DFT results

formula; symmetry; case; measured; functional; remark; result
silicon monotelluride; Cmc2_1; -; -; optB86b-vdW; -; mean atomic volume 28 Å^3/atom
Lu16Cu15MoO48; P-1; -; -; r2SCAN+U; -; net magnetic moment μ 0.0 μB/atom
Ti3Pd5; P4/mmm; -; -; DFT (PBEsol); -; "theoretical density 9.33 g/cm^3; decomposition energy ΔEd (compound minus competing phases) 12 meV atom⁻¹; DOS at the Fermi level 0.60 per eV per atom"
SrRuO4; I4_1/a; (001) facet; -; RPBE; relaxed again to a volume 10% larger than its try's; "Ead of H using RPBE -0.81 eV; Ead of S using RPBE -0.05 eV; ΔE_H* − ΔE_S* (RPBE) -0.76 eV"
Y4Ge3; I-43d; -; -; revTPSS; -; ΔHf -1.0 eV per atom
Mg14AlBi; P-6m2; -; -; r2SCAN meta-GGA; -; "theoretical density 2.66 g/cm^3; decomposition energy ΔEd (compound minus competing phases) 47 meV atom⁻¹; atomization energy per atom 1.87 eV per atom; DOS at the Fermi level 0.35 per eV per atom"
cadmium metagermanate ilmenite; -; -; -; a fit to the RPA's screening (on r2SCAN's bands); -; inverse range of the dielectric screening 1.46 Å⁻¹
NbPSe; Immm; -; volume = 17.15 Å³/atom (diffraction); DFT (PBEsol); -; mean atomic volume 17 Å^3/atom
Ta3GeN; Cmcm; -; -; r2SCAN meta-GGA; -; "theoretical density 14.66 g/cm^3; decomposition energy ΔEd (compound minus competing phases) 90 meV atom⁻¹; atomization energy per atom 7.21 eV per atom; DOS at the Fermi level 0.35 per eV per atom"
Ti4MoGe3; I4/mcm; -; -; r2SCAN meta-GGA; -; ΔHf -0.7 eV per atom
δ-yttrium(III) sulfide; -; -; -; r2SCAN meta-GGA; -; net magnetic moment μ 0.0 μB/atom
magnesium cyanamide; R-3m; (01-12) facet; -; r2SCAN+rVV10; -; "electron affinity χ from a semilocal functional 1.37 eV; semilocal IP 5.61 eV"
Sc3S2; R-3m; -; -; r2SCAN meta-GGA; -; "shear modulus 46 GPa; E 118 GPa"
Ta2Rh5Ge; Pbam; -; -; r2SCAN meta-GGA; -; "root mean square Fermi velocity 2.35 10⁵ m/s; a-axis plasma frequency 2.66 eV; plasma frequency ωp along b 2.69 eV; plasma energy along the c direction 2.44 eV"
Na3Sr2SbO6; C2/m; -; -; r2SCAN meta-GGA; -; bulk modulus K 67 GPa
BaPbO2; C2/c; -; -; vdW-DF-cx; -; calculated band gap Eg 1.7 eV